r2SCAN predicts that Pb3SnS3Te in Amm2 has a lattice parameter a of 4.295 Å, a b-axis length of 12.18 Å, a lattice parameter c of 8.670 Å, a ρ of 7.060 g/cm3 and an average nearest-neighbor distance ⟨dNN⟩ of 2.928 Å.
HSE06 gives CaZn2O3 in Immm (under 15 GPa) a largest O–ligand distance in the first coordination shell of 2.053 Å and a ΔV/V0 of -9.010 %.
PBEsol gives TaIr2 in P6422 a density of electronic states g(E) within roughly 0.2 eV on either side of the Fermi level of 0.926 states/eV per atom.
B1WC predicts that GaBN2 in P-4m2 (+2% strain along [110], no Poisson relaxation) has a calculated band-gap energy of 4.23 eV.
r2SCAN predicts that Pb2SeTe in P3m1 has a ΔHf of -0.44 eV/atom.
HSE06 gives In2C3N6 in C2/m a mean distance between the indium site and the 7 closest atoms of 2.366 Å.
r2SCAN gives LaZn4Ga2 in Cmmm (under 10 GPa) an atomic volume of 16.3 Å³ per atom.
GW (G₀W₀@r²SCAN) gives Sr3Sc2O6 in I4/mmm (+4.5% shear strain between [100] and [001]) a calculated lowest direct bandgap of 4.083 eV.
Measurements on CoPt (P4/mmm) find a formation enthalpy of -26.8 kJ/mol, or -0.139 eV/atom (ordered). MACE-MPA-0 (machine-learned potential) gives CoPt in P4/nmm a ΔHf of -0.05 eV/atom.
AM05 predicts that VCr2MgB4 in Pmmm has a density of electronic states g(E) within roughly 0.2 eV on either side of the Fermi level of 0.435 states/eV per atom.
PBEsol gives Mg4Zn4S7Se in P3m1 (biaxially strained by +1.5% in the (10-10) plane) an E(ε) − E(0) of 3.010 meV atom⁻¹ and a direction-averaged in-plane stress σip (positive for tension) of 1.570 GPa.
r²SCAN+rVV10 predicts that Pt3SSe2Te3 in P3m1 has a lattice parameter a of 3.870 Å, a lattice parameter c of 15.78 Å, a ρ of 9.398 g/cm3 and an average nearest-neighbor distance ⟨dNN⟩ of 2.582 Å.
Experimentally, MnB (Pnma) has a saturation moment per atom of 0.915 μB (orthorhombic FeB-type, ceramic, 5 K, SQUID magnetic hysteresis). PBEsol+SOC gives FeB-type manganese monoboride a magnetic moment of 0.88 μB per atom.
PBEsol gives CaSn4Se5 in R-3m an atomic volume of 26.4 Å³ per atom.
SevenNet-l3i5 (machine-learned potential) gives CrPt in Pmma (biaxially strained by -2% in the (001) plane) an atomic volume of 13.5 Å³ per atom.
r²SCAN+D3(BJ)-ATM gives chlorothiazide form I (C7H6ClN3O4S2) (biaxially strained by +1% in the (001) plane) an E(ε) − E(0) of 0.167 meV atom⁻¹ and a direction-averaged in-plane stress σip (positive for tension) of 0.215 GPa.
SevenNet-0 (machine-learned potential) predicts that TiCo7 in Fm-3m (biaxially strained by -2.25% in the (001) plane) has an atomic volume of 11.1 Å³ per atom.
HSEsol gives TaNbW2 in Fm-3m a density of electronic states g(E) within roughly 0.2 eV on either side of the Fermi level of 0.625 states/eV per atom and a Fermi-surface average of vF of 7.895 10⁵ m/s.
HSE06 predicts that CdMnSi in P4/nmm has a ΔHf of 0.06 eV/atom.
vdW-DF-cx predicts that Mn5Co6Ga in Cmmm has a density of electronic states g(E) within roughly 0.4 eV on either side of the Fermi level of 0.757 states/eV per atom, an electron spin polarization in an energy window around EF of 71.67 % and a largest on-site spin moment of 2.751 μB.
r2SCAN predicts that Pb5CdS3Te3 in P3m1 has a strong-absorption onset (α = 10 μm⁻¹) of 1.523 eV, a reflectance R at λ = 589 nm of 52.38 %, a refractive index n (λ = 589 nm) of 5.589, an imaginary part of the refractive index at 589 nm of 1.879, a refractive index n (λ = 193 nm) of 1.192 and an imaginary part of the refractive index at 193 nm of 1.549.
LDA gives SrWF6 in Fm-3m (remark: doubtful: it includes the strain energy of another functional's geometry) a ΔHf of -3.02 eV/atom.
SOGGA gives Lu4AuCu2Ga in R-3m an atomic volume of 19.7 Å³ per atom.
r2SCAN gives MgSn2HgTe4 in P2/m an atomic volume of 29.9 Å³ per atom.
HSE06 gives RbMg4Sb3 in P4/mmm (+1% strain along [001], no Poisson relaxation) an electron effective mass of 0.36 m0.
LDA predicts that MoPtSe2Te2 in P-3m1 (remark: doubtful: it relaxed to a cell whose proportions differ from the given one's by over 8%) has a ΔHf of -0.24 eV/atom.
r2SCAN gives VS (vanadium monosulfide) in I41md a bulk modulus K of 177 GPa.
PBEsol predicts that Ge5SnS5Se in P3m1 has an atomic volume of 20.4 Å³ per atom.
HLE17 predicts that Cs2PuCl6 in P-3m1 has a calculated band-gap energy of 0.82 eV.
PBEsol predicts that Np in P4/nmm (+3% biaxial strain in the (001) plane) has a lowest ω_opt(Γ) (< 0 if imaginary) of 54.14 cm^-1.
As measured, unstrained AgAlS2 (chalcopyrite, I-42d) has a band gap of 3.13 eV. r²SCAN+SOC predicts that AgAlS2 (silver aluminum sulfide) in Pna21 (+3% [001] uniaxial strain) has a calculated band-gap energy of 2.51 eV.
OFR2 gives AuTaS3 in Cmcm a density of electronic states g(E) within roughly 0.2 eV on either side of the Fermi level of 0.033 states/eV per atom.